Calculated properties

| compound | space group | system | method | remark | result | experimental value |
|---|---|---|---|---|---|---|
| Mn<sub>3</sub>Pt | Pm-3m | - | r2SCAN+rVV10 | not the ground state | density of states within about 0.2 eV of the Fermi level 0.715 states/eV per atom; mean Fermi velocity 3.462 10⁵ m/s; spin polarisation near the Fermi level -54.06 %; largest spin moment on one atom 3.918 μB | ordered moment = 3 μB (for Mn, give or take 0.3, at 77 K, by neutron diffraction, on a powder) |
| Ge<sub>7</sub>C | P-43m | -1.5% biaxial strain in the (001) plane | AM05 | - | density of states within about 0.2 eV of the Fermi level 0.078 states/eV per atom | - |
| NiFe | R-3m | -1% uniaxial strain along [11-20] | PBEsol | - | density of states within about 0.2 eV of the Fermi level 0.918 states/eV per atom; mean Fermi velocity 3.420 10⁵ m/s; spin polarisation near the Fermi level -43.57 %; largest spin moment on one atom 2.364 μB; energy relative to the unstrained cell 0.803 meV/atom; uniaxial stress, positive in tension -2.290 GPa | unstrained Fe0.5Ni0.5 (alloy, Fm-3m): ordered moment = 2.6 μB (for Fe, neutron diffraction and magnetometry) |
| FeAgSi<sub>2</sub> | Pmn2<sub>1</sub> | at 6 GPa | PBE | - | density of states within about 0.2 eV of the Fermi level 0.201 states/eV per atom; spin polarisation near the Fermi level 79.53 %; largest spin moment on one atom 1.057 μB | - |
| Sc<sub>4</sub>GeAlC<sub>2</sub> | P-6m2 | +3% uniaxial strain along [0001], other dimensions held | PBE | - | density of states within about 0.2 eV of the Fermi level 0.452 states/eV per atom; energy relative to the unstrained cell 8.720 meV/atom; uniaxial stress, positive in tension 5.395 GPa | - |
| Nb<sub>2</sub>Si<sub>3</sub>C<sub>5</sub> | R3m | -1% uniaxial strain along [0001] | PBE | - | density of states within about 0.2 eV of the Fermi level 0.357 states/eV per atom | - |
| KLiTa<sub>2</sub>S<sub>6</sub> | Cmmm | - | r2SCAN | - | density of states within about 0.2 eV of the Fermi level 0.163 states/eV per atom | - |
| CuInO<sub>2</sub> | P4mm | at 8 GPa | PBE | - | density of states within about 0.2 eV of the Fermi level 0.268 states/eV per atom; mean Fermi velocity 6.025 10⁵ m/s | - |
| Sr<sub>2</sub>GaAl<sub>2</sub>Ge | Pmm2 | -0.75% biaxial strain in the (100) plane | PW91 | - | density of states within about 0.2 eV of the Fermi level 0.339 states/eV per atom | - |
| LuYTi<sub>2</sub>O<sub>6</sub> | P4/mmm | - | PBE | - | density of states within about 0.2 eV of the Fermi level 0.382 states/eV per atom | - |
| Cu2PH | P-6m2 | at 6 GPa | TPSS | - | density of states within about 0.2 eV of the Fermi level 0.358 states/eV per atom; mean Fermi velocity 6.489 10⁵ m/s | - |
| MnCoAs<sub>4</sub> | P2/m | +2% biaxial strain in the (001) plane, other dimensions held | LDA | - | density of states within about 0.2 eV of the Fermi level 0.556 states/eV per atom; spin polarisation near the Fermi level -56.44 %; largest spin moment on one atom 0.652 μB | - |
| Ti<sub>4</sub>MoC<sub>5</sub> | R-3m | +0.5% uniaxial strain along [0001] | PBE | - | density of states within about 0.2 eV of the Fermi level 0.252 states/eV per atom; energy relative to the unstrained cell 0.304 meV/atom; uniaxial stress, positive in tension 2.191 GPa | - |
| TaWMoN3 | R3 | +0.75% biaxial strain in the (0001) plane | PBE | - | density of states within about 0.2 eV of the Fermi level 0.510 states/eV per atom; energy relative to the unstrained cell 2.463 meV/atom; mean in-plane stress, positive in tension 4.864 GPa | - |
| SnSeTe | R3m | on the lattice of MoSeTe | LDA | - | density of states within about 0.2 eV of the Fermi level 0.570 states/eV per atom; mean Fermi velocity 8.463 10⁵ m/s | - |
| Mn<sub>2</sub>PtNi | P4/mmm | - | r2SCAN | not the ground state | density of states within about 0.2 eV of the Fermi level 0.315 states/eV per atom; mean Fermi velocity 7.654 10⁵ m/s; spin polarisation near the Fermi level -3.24 %; largest spin moment on one atom 3.934 μB | - |